With HSE06 + spin-orbit coupling, we obtain for free holes in Ag2PO3F in C2/c (remark: The holes are so heavy that they may hop rather than move in bands, which the calculation assumes) a Seebeck coefficient at room temperature and a carrier concentration of 1e+18 cm⁻³ of 749 μV K⁻¹, a Seebeck coefficient at room temperature and a carrier concentration of 1e+19 cm⁻³ of 551 μV K⁻¹, a Seebeck coefficient at room temperature and a carrier concentration of 1e+20 cm⁻³ of 353 μV K⁻¹ and a Seebeck coefficient at room temperature and a carrier concentration of 1e+21 cm⁻³ of 159 μV K⁻¹.
With r2SCAN + spin-orbit coupling, we obtain for Ca2MgBiSb in Cmc2_1 (remark: The undoped crystal's own electrons and holes change the coefficient by 10 μV/K or more up to 10¹⁹ per cm³ at 600 K and up to 10¹⁹ at 900 K, and the second set's often at heavier doping and lower temperature too. Those values hang on the gap, and on giving electrons and holes the same relaxation time. r2SCAN usually makes a gap too narrow. HSE06 gives these bands a gap of 0.35 eV) a ratio of a-axis electrical conductivity to relaxation time at room temperature without doping of 0.010 ×10¹⁸ per Ω m s, a ratio of a-axis electrical conductivity to relaxation time at 600 K without doping of 0.32 ×10¹⁸ per Ω m s, a ratio of a-axis electrical conductivity to relaxation time at 900 K without doping of 1.3 ×10¹⁸ per Ω m s, an undoped electrical conductivity over relaxation time along the b axis at room temperature of 0.0051 ×10¹⁸ per Ω m s, an undoped electrical conductivity over relaxation time along the b axis at 600 K of 0.15 ×10¹⁸ per Ω m s and an undoped electrical conductivity over relaxation time along the b axis at 900 K of 0.58 ×10¹⁸ per Ω m s.
Calculations on alpha-Co2Si with r²SCAN yield a pressure coefficient of the highest-frequency mode of 3.1 cm-1/GPa, a mode Grüneisen parameter of the highest-frequency phonon of 1.67, a minimum mode Grüneisen parameter for frequencies at or above 50 cm-1 of 1.2 and a B of 232 GPa.
With r2SCAN+rVV10, we obtain for BaY2PdSe4 in Cmcm (remark: has imaginary modes) a maximum imaginary frequency in the phonon spectrum (given as negative) of -10 cm⁻¹, an upper limit of the phonon spectrum of 235 cm⁻¹ and a highest Γ-point LO phonon wavenumber of 235 cm⁻¹.
Calculations on Ca5Ir2 in C2/c with r²SCAN yield a dNN(Ca–Ir) of 2.84 Å.
With HSE06 + spin-orbit coupling, we obtain for free holes in Hg2CdS3 in Cc a Seebeck coefficient at 600 K and a carrier concentration of 1e+18 cm⁻³ of 663 μV K⁻¹, a Seebeck coefficient at 600 K and a carrier concentration of 1e+19 cm⁻³ of 465 μV K⁻¹, a Seebeck coefficient at 600 K and a carrier concentration of 1e+20 cm⁻³ of 270 μV K⁻¹ and a Seebeck coefficient at 600 K and a carrier concentration of 1e+21 cm⁻³ of 101 μV K⁻¹.
Calculations on CuScZrSe4 in Imma (T/K = 300) with r²SCAN yield a 50% thermal conductivity accumulation frequency of 35 cm⁻¹ and a 90% thermal conductivity accumulation frequency of 98 cm⁻¹.
Calculations on negative charge carriers (e⁻) in RbNdO2 in R-3m with HSE06 yield a Seebeck coefficient at 600 K and a carrier concentration of 1e+18 cm⁻³ of -621 μV K⁻¹, a Seebeck coefficient at 600 K and a carrier concentration of 1e+19 cm⁻³ of -423 μV K⁻¹, a Seebeck coefficient at 600 K and a carrier concentration of 1e+20 cm⁻³ of -231 μV K⁻¹ and a Seebeck coefficient at 600 K and a carrier concentration of 1e+21 cm⁻³ of -81 μV K⁻¹.
Calculations on negative charge carriers (e⁻) in SrPdSi in P2_13 with HSE06 + spin-orbit coupling yield a Seebeck coefficient at room temperature and a carrier concentration of 1e+18 cm⁻³ of 8 μV K⁻¹, a Seebeck coefficient at room temperature and a carrier concentration of 1e+19 cm⁻³ of 8 μV K⁻¹, a Seebeck coefficient at room temperature and a carrier concentration of 1e+20 cm⁻³ of 8 μV K⁻¹ and a Seebeck coefficient at room temperature and a carrier concentration of 1e+21 cm⁻³ of 8 μV K⁻¹.
With HSE06 + spin-orbit coupling, we obtain for free holes in RbSb4F13 in I4/m (remark: The holes are so heavy that they may hop rather than move in bands, which the calculation assumes) a Seebeck coefficient at room temperature and a carrier concentration of 1e+18 cm⁻³ of 733 μV K⁻¹, a Seebeck coefficient at room temperature and a carrier concentration of 1e+19 cm⁻³ of 535 μV K⁻¹, a Seebeck coefficient at room temperature and a carrier concentration of 1e+20 cm⁻³ of 337 μV K⁻¹ and a Seebeck coefficient at room temperature and a carrier concentration of 1e+21 cm⁻³ of 145 μV K⁻¹.
Calculations on EuZnSbF in P4/nmm with r²SCAN yield a per-axis rms displacement of Eu atoms from equilibrium at 0 K of 0.040 Å, a per-axis rms displacement of Zn atoms from equilibrium at 0 K of 0.052 Å, a per-axis rms displacement of Sb atoms from equilibrium at 0 K of 0.040 Å and a per-axis rms displacement of F atoms from equilibrium at 0 K of 0.066 Å.
In experiments on KF (Fm-3m), the electronic permittivity is 1.85 and the refractive index is 1.352 (single crystal, at 589 nm, 298 K). With r²SCAN, we obtain for KF in Pm-3m a high-frequency dielectric constant ε∞ of 2.11, an ionic dielectric constant of 6.10, a RI of 1.45, a birefringence Δn of 0.000, a normal-incidence reflectivity from ε∞ of 0.034 and an electronic polarisability of 2.07 Å³ per formula unit.